Calculated properties

crystal; space group; method; result; experiment
CrVW₂O₈; Cmmm; HSE06; calculated bandgap energy 0.81 eV; -
AgInMo₂O₈; P3̄m1; r²SCAN shifted to the HSE06 gap; "direct absorption edge (α = 1 μm⁻¹) 4.78 eV; calculated absorption edge offset above Eg 0.08 eV; direct absorption edge (α = 10 μm⁻¹) 4.92 eV; α at 589 nm (direct transitions only) 0.00 per μm; η_max of an ideal 0.5 μm thick solar cell (direct transitions only) 0.0 %"; -
Ca₃La₂Pt₄; P2₁/c; r2SCAN; "mean Bader basin volume V_Bader of Ca 13.7 Å^3; mean Bader basin volume V_Bader of La 23.1 Å^3; mean Bader basin volume V_Bader of Pt 33.5 Å^3"; -
Ba₂CoTaO₆; I4/mmm; r²SCAN+U; "nearest-neighbour bond length d(Co–O) 1.91 angstrom; nearest-neighbour bond length d(Ta–O) 1.98 angstrom; nearest-neighbour bond length d(Ba–O) 2.85 angstrom"; -
EuIn₂; P6₃/mmc; r2SCAN; "unscreened intraband plasma energy 1.79 eV; minimum unscreened ħω_p over polarizations 1.33 eV; first (lowest) plasmon energy 11.37 eV; solar absorptance αs (opaque) 44 %; daylight transmission at 10 nm thickness 14 %; hyperbolic bandwidth 0.00 eV"; -
BaCaSiS4; P21/m; r²SCAN+rVV10 shifted to the HSE06 gap; "refractive index n along [010] at λ = 589 nm 2.23; refractive index at 589 nm for light polarized almost perpendicular to the bc plane 2.24; refractive index at 589 nm at 6° to the c axis 2.27"; -
YPd₁₂Sn₃; P4/mmm; r2SCAN; "interband part of Im ε(ω) at a photon energy of 0.5 eV 45; interband part of Im ε(ω) at a photon energy of 0.75 eV 40; interband part of Im ε(ω) at a photon energy of 1 eV 55; interband part of Im ε(ω) at a photon energy of 1.25 eV 41; interband part of Im ε(ω) at a photon energy of 1.5 eV 39; interband part of Im ε(ω) at a photon energy of 2 eV 30"; -
Y₃AuO; Cmcm; r2SCAN; average volume per atom 21.2 Å^3/atom; -
Li₃Nb₇O₁₉; P6₃/m; r2SCAN; "nearest-neighbour bond length d(Li–O) 1.87 angstrom; nearest-neighbour bond length d(Nb–O) 1.91 angstrom"; -
BaMnO₄; P2₁2₁2₁; r²SCAN+U; average volume per atom 15.2 Å^3/atom; BaMnO4 (Pnma): volume 15.10 Å³/atom (diffraction)
Sc₆Zn₃Al; P2₁/m; r2SCAN; "Sc-3d N(EF) per eV per Sc atom 1.03; Zn-3d N(EF) per eV per Zn atom 0.020; Al-3p N(EF) per eV per Al atom 0.15"; -
CsK₂Sr₂Cl₇; C2/m; HSE06; calculated bandgap energy 5.98 eV; -
Pd₈Al₂Si; C2/m; r2SCAN; "unscreened intraband plasma energy 4.19 eV; minimum unscreened ħω_p over polarizations 3.78 eV; first (lowest) plasmon energy 16.31 eV; plasmonic figure of merit −ε′/ε″ at 633 nm 0.25; solar absorptance αs (opaque) 38 %; daylight transmission at 10 nm thickness 26 %"; -
CaW₂Al₄; I4/mmm; r2SCAN; "nearest-neighbour spacing d(Al–Al) 2.64 angstrom; nearest-neighbour spacing d(W–W) 2.66 angstrom; nearest-neighbour bond length d(Ca–Al) 2.90 angstrom"; -
C₆H₃ONCl₄; P1̄; r²SCAN+rVV10; calculated min. direct gap 2.58 eV; -
C₁₈H₁₈N₂O; P2₁; r²SCAN+rVV10; "zz component of the O electric-field-gradient tensor in its principal axis system -17.3 ×10²¹ V/m²; asymmetry parameter of the electric field gradient at O 0.32; absolute value of the nuclear quadrupole coupling constant of oxygen 10.7 MHz; highest O NQR frequency 3.15 MHz"; -
PtCuSb₄; P2₁/c; r2SCAN; "nearest-neighbour bond length d(Cu–Sb) 2.67 angstrom; nearest-neighbour bond length d(Pt–Sb) 2.69 angstrom"; -
Na₂Sc₂PaS₆; C2/m; r2SCAN; "absolute local spin moment on Pa including SOC 0.78 Bohr magnetons; net spin magnetic moment including spin–orbit interaction 0.93 μB per formula unit"; -
CoGeAs; P2₁/c; r2SCAN; "cobalt 3d occupation number per atom 7.9; DOS-weighted average of E − EF over occupied Co 3d states -1.78 eV; germanium 4s occupation number per atom 1.5; DOS-weighted average of E − EF over occupied Ge 4s states -8.07 eV; germanium 4p occupation number per atom 2.6; DOS-weighted average of E − EF over occupied Ge 4p states -3.50 eV"; -
PbAl2S4; Cccm; r2SCAN; "bulk-to-shear modulus ratio 1.74; speed of sound (longitudinal) 4.24 km/s; transverse elastic wave velocity vt 2.42 km/s; mean sound speed 2.69 km/s; θ_Debye 280 K; amorphous limit of the lattice thermal conductivity 0.62 W/(m·K)"; -
Th₂Pt₄BeSi₃; P4̄m2; r2SCAN; "zz component of the Th electric-field-gradient tensor in its principal axis system 9.68 ×10²¹ V/m²; asymmetry parameter of the electric field gradient at Th 0.45; absolute value of the nuclear quadrupole coupling constant of thorium 728 MHz; highest Th NQR frequency 211 MHz; zz component of the Be electric-field-gradient tensor in its principal axis system -0.11 ×10²¹ V/m²; asymmetry parameter of the electric field gradient at Be 0.00"; -
Y₅Se; Cm; r2SCAN; "mean net atomic charge of Y from Bader analysis 0.39 e; mean net atomic charge of Se from Bader analysis -1.68 e"; -
Sc3CuAl3; Imm2; r2SCAN; "zz component of the Cu electric-field-gradient tensor in its principal axis system 4.52 ×10²¹ V/m²; asymmetry parameter of the electric field gradient at Cu 0.01; absolute value of the nuclear quadrupole coupling constant of copper 24.1 MHz; highest Cu NQR frequency 12.0 MHz"; -
Sr₂PtI; P2₁/m; r²SCAN+rVV10; "nearest-neighbour spacing d(Pt–Pt) 2.94 angstrom; nearest-neighbour bond length d(Sr–Pt) 3.04 angstrom; nearest-neighbour bond length d(Sr–I) 3.47 angstrom"; -
FeNbN; P4/nmm; r2SCAN; "CIE 1976 lightness 75; a* (CIELAB colour) 1; CIELAB b* (+ yellow, − blue) 0.00; C* value in CIELAB color space 1"; -
Y₇Ni₂S₂; Imm2; r2SCAN; average volume per atom 23.8 Å^3/atom; -
Li2CePuF8; I-4; HSE06; "maximum absolute site-projected moment within Pu spheres 4.46 Bohr magnetons; maximum absolute site-projected moment within Ce spheres 0.94 Bohr magnetons"; -
Rb3Y2SbTe6; C2/m; r²SCAN+rVV10; "conduction-band density-of-states effective mass 2.7 m0; effective density of states at the conduction band edge at 300 K 1.1e+20 per cm³; energy separation between the two lowest conduction bands 0.08 eV; hole effective mass mh* 1.2 m0; m*_DOS,h 5.3 m0; VB effective density of states at 300 K 3.1e+20 per cm³"; -
Ti2Mo2C3; C2/m; r2SCAN; average volume per atom 11.5 Å^3/atom; -
RbPb₂Br₅; I4/mcm; r²SCAN+rVV10; splitting of the top two valence bands 0.00 eV; -
Ag₂B₄O₇; P1̄; r2SCAN; calculated bandgap energy 2.62 eV; -
Ba₅O(PO₄)₃; P6₃/m; r2SCAN; "ΔE_hull 47 meV atom⁻¹; cohesive energy Ec 5.76 eV/atom; ρ_calc 4.65 g/cm3"; -